Computed values

When Ti3Cu (P4/mmm) is calculated with r2SCAN (remark: without LO-TO splitting), the highest Γ-point phonon frequency is 269 cm^-1. When L12 Ni3Fe (uniaxially strained by -2% along [110]) is calculated with SevenNet-0 (machine-learned potential) (remark: without LO-TO splitting), the highest Γ-point phonon frequency is 301 cm^-1. We ran HISS+SOC on SrCu2Se2 (P-3m1) (remark: without LO-TO splitting) and found that its highest Γ-point phonon frequency is 185 cm^-1. We ran PET-MAD-S 1.6 (machine-learned potential) on Cd3Zn3SeTe5 (P3m1) (under an applied pressure of 0.5 GPa) (remark: without LO-TO splitting) and found that its highest Γ-point phonon frequency is 219 cm^-1. We ran r2SCAN on HfZrB4 (P6/mmm) (remark: without LO-TO splitting) and found that its highest Γ-point phonon frequency is 809 cm^-1. We ran AM05 on BaLaZn4 (P6/mmm) (remark: without LO-TO splitting) and found that its highest Γ-point phonon frequency is 190 cm^-1. Measurements on unstrained CdTe (F-43m) find a highest zone-centre phonon of 141 cm⁻¹ (Raman scattering). We ran PBEsol on cinnabar-phase cadmium telluride (under uniaxial strain of +1% in the [1-100] direction, other dimensions fixed) (remark: without LO-TO splitting) and found that its highest Γ-point phonon frequency is 167 cm^-1. We ran PBEsol on Mg4Cd2TeSe5 (P1) (under uniaxial strain of +2% in the [001] direction, other dimensions fixed) (remark: without LO-TO splitting) and found that its highest Γ-point phonon frequency is 283 cm^-1. When NiAs-type titanium monoselenide ((11-20) biaxial strain, ε = -1%) is calculated with PBEsol (remark: without LO-TO splitting), the highest Γ-point phonon frequency is 282 cm^-1. When ZrTi2CuIn2 (I4/mmm) is calculated with PBEsol (remark: without LO-TO splitting), the highest Γ-point phonon frequency is 254 cm^-1. We ran SevenNet-l3i5 (machine-learned potential) on Lu2OSeF2 (R-3m) (remark: without LO-TO splitting) and found that its highest Γ-point phonon frequency is 493 cm^-1. We ran PBEsol on TiIr4Al5 (P4/mmm) (remark: without LO-TO splitting) and found that its highest Γ-point phonon frequency is 444 cm^-1. We ran PBEsol on Ti2Cu3Ga (P4/mmm) (remark: without LO-TO splitting) and found that its highest Γ-point phonon frequency is 245 cm^-1. When NiHgF6 (R-3) is calculated with PBEsol (remark: without LO-TO splitting), the highest Γ-point phonon frequency is 601 cm^-1. We ran PBEsol on potassium diiodoaurate (C2/m) (remark: without LO-TO splitting) and found that its highest Γ-point phonon frequency is 202 cm^-1. We ran PET-MAD-S 1.6 (machine-learned potential) on ordered Mg0.5Zn0.5IrGa (P-3m1) (remark: without LO-TO splitting) and found that its highest Γ-point phonon frequency is 324 cm^-1. We ran r2SCAN on MnAu2Ga (Fm-3m) (uniaxially strained by -1.2% along [110]) (remark: without LO-TO splitting) and found that its highest Γ-point phonon frequency is 168 cm^-1. When Ca3Zn2Ga (P4/mmm) ((100) biaxial strain, ε = -1%) is calculated with r2SCAN (remark: without LO-TO splitting), the highest Γ-point phonon frequency is 182 cm^-1. When In3Ga2As2Bi3 (R3m) (at the lattice parameters of In3Ga2As2Sb3) is calculated with r2SCAN (remark: without LO-TO splitting), the highest Γ-point phonon frequency is 248 cm^-1. When NbV3Pd8 (C2/m) (at the lattice parameters of Ta3NbPd8) is calculated with PBEsol (remark: doubtful; without LO-TO splitting), the highest Γ-point phonon frequency is 199 cm^-1. We ran r2SCAN on ScTa5 (P-62m) (remark: without LO-TO splitting) and found that its highest Γ-point phonon frequency is 212 cm^-1. We ran SOGGA on CuIn2BiSe2 (I-4m2) (remark: without LO-TO splitting) and found that its highest Γ-point phonon frequency is 194 cm^-1. When BaHN (Pnma) is calculated with r2SCAN (remark: without LO-TO splitting), the highest Γ-point phonon frequency is 3242 cm^-1. When orthorhombic copper germanium selenide (Imm2) ((010) biaxial strain, ε = +0.5%) is calculated with PBEsol (remark: without LO-TO splitting), the highest Γ-point phonon frequency is 262 cm^-1.